DFT results

According to DFT-r2SCAN, orthorhombic AlSi<sub>4</sub>C<sub>4</sub>N in Cmc2<sub>1</sub> has a density of 3.23 g/cm³, an energy above competing phases of 27 meV/atom and a cohesive energy of 6.29 eV/atom.
According to r²SCAN+U, rhombohedral Al<sub>3</sub>MoO<sub>6</sub>(01-12) surface in R32 has a surface energy of 2.2 J/m².
According to a search for surface states (r²SCAN), triclinic Al<sub>2</sub>Ge<sub>3</sub>O<sub>9</sub> in P-1 (remark: may differ on a face or cut of like energy) has a computed part of the gap that surface states fill of 1.38 eV, a computed reach of filled surface states into the gap of 1.19 eV and a computed reach of empty surface states into the gap of 0.20 eV.
According to r²SCANh, OsTe2 in Pa-3 has a formation energy of -0.2 eV per atom.
At the DFT-r2SCAN level, hexagonal TaMo<sub>2</sub>C<sub>3</sub> in P-62m shows a formation energy of -0.2 eV per atom.
At the DFT-r2SCAN level, tetragonal Ca<sub>2</sub>Cd<sub>2</sub>ZrSi<sub>3</sub>O<sub>12</sub> in I4<sub>1</sub>/acd shows a density of 4.80 g/cm³, an energy above competing phases of 89 meV/atom and a cohesive energy of 5.84 eV/atom.
According to r²SCAN+U+rVV10, rhombohedral Ni<sub>6</sub>Nb<sub>2</sub>Mo<sub>2</sub>O<sub>17</sub> in R32 has a volume of 12 Å³ per atom.
According to DFT-r2SCAN, rhombohedral InHf<sub>4</sub>S<sub>8</sub> in R-3m has a volume of 24 Å³ per atom.
According to r²SCAN+rVV10, tetragonal Bi<sub>4</sub>Cu<sub>8</sub>O<sub>4</sub>S<sub>7</sub>(001) surface in I4/mmm has a surface energy of 0.2 J/m².
At the r²SCAN+rVV10 level, tetragonal Zr<sub>2</sub>O<sub>2</sub>SeS in P4/nmm shows a shear modulus of 57 GPa and a Young's modulus of 138 GPa.
According to DFT-r2SCAN, the (100) surface of Na3PtAg2Sn3 in Cmc21 has a work function of 3.8 eV.
At the DFT-r2SCAN level, Sc3Ti3C4 in P-3m1 (remark: the magnetic order is undecided) shows a largest atomic moment of 0.05 μB, a magnetisation of 0.02 T and a size of the spin polarisation at Fermi level of 2 %.
According to DFT-HSE06, CdGeN2 in Pna21 has a computed band gap of 2.2 eV.
At the r²SCAN+rVV10 level, monoclinic MgGa<sub>2</sub>I<sub>8</sub>(110) surface in C2/m shows a surface energy of 0.1 J/m².
According to r²SCAN+rVV10, triclinic EuGe<sub>15</sub>SiTe<sub>31</sub> in P1 has a density of 5.41 g/cm³ and an energy above competing phases of 51 meV/atom.
At the DFT-r2SCAN level, trigonal K<sub>2</sub>PtC<sub>2</sub> in P-3m1 shows a shear modulus of 20 GPa and a Young's modulus of 51 GPa.
At the DFT-r2SCAN level, Ta2CS in P-3m1 shows a bulk modulus of 74 GPa.
At the DFT-HSE06 level, La3RhO7 in Cmcm shows a computed least direct gap of 1.24 eV.
At the DFT-r2SCAN level, monoclinic Ca<sub>7</sub>Ta<sub>16</sub>TeO<sub>48</sub> in Cm shows a volume of 13 Å³ per atom.
According to r²SCAN+rVV10, rhombohedral CsTiReN<sub>4</sub>(0001) surface in R-3m has a surface energy of 0.2 J/m².
At the rev-vdW-DF2 level, rhombohedral K<sub>3</sub>Zn<sub>2</sub>As<sub>2</sub> in R-3m shows a net magnetic moment of 0.0 μB per atom.
According to DFT-r2SCAN, orthorhombic Ru<sub>2</sub>PtGa<sub>3</sub> in Cmmm has a shear modulus of 94 GPa and a Young's modulus of 246 GPa.
According to the study of doping limits (r²SCAN+rVV10, against HSE06's band edges), cubic CdIr<sub>2</sub>Se<sub>4</sub> in Fd-3m has a p-type doping limit above the valence-band top of -0.45 eV and a n-type doping limit below the conduction-band bottom of 0.39 eV.
At the DFT-r2SCAN level, tetragonal Y<sub>2</sub>BiO in P4/nmm shows a volume of 22 Å³ per atom.
At the DFT-r2SCAN level, orthorhombic MgV<sub>10</sub>Cu<sub>7</sub> in Amm2 shows a net magnetic moment of 0.0 μB per atom.
At the DFT-r2SCAN level, the (0001) surface of CeThO4 in R-3m shows a surface energy of 0.9 J/m².
At the DFT-r2SCAN level, MnFe3CoAs4 in Cm (remark: the magnetic order is undecided) shows a largest atomic moment of 3.46 μB, a magnetisation of 0.94 T, a size of the spin polarisation at Fermi level of 7 % and a lead of parallel spins over the best other order of 9 meV per magnetic atom.
At the DFT-r2SCAN level, Cu2Ni8Te9 in P4 shows a density of 6.75 g/cm³, an energy above competing phases of 167 meV/atom, a cohesive energy of 3.46 eV/atom and a states at Fermi level of 0.73 per eV per atom.
Experimentally, MoO3 (Pnma) has a volume of 12.68 Å³/atom (diffraction). According to DFT-r2SCAN, monoclinic molybdenum trioxide (MoO<sub>3</sub>) in P2<sub>1</sub> has a volume of 15 Å³ per atom.
According to BEEF-vdW, on RPBE's structures, triclinic Ag<sub>4</sub>Co<sub>3</sub>ReTe<sub>16</sub>(01-1) surface in P-1 (slab: large) has an adsorption energy of H by BEEF-vdW of -0.10 eV, an adsorption energy of Cl by BEEF-vdW of -0.80 eV and an adsorption energy of H less that of Cl by BEEF-vdW of 0.70 eV.
At the r²SCAN+rVV10 level, cubic thallium(I) sulfide (Tl<sub>2</sub>S) in Fd-3m shows a bulk modulus of 18 GPa.
At the DFT-r2SCAN level, Ca6Hf13N19 in R-3 shows a net magnetic moment of 0.0 μB per atom.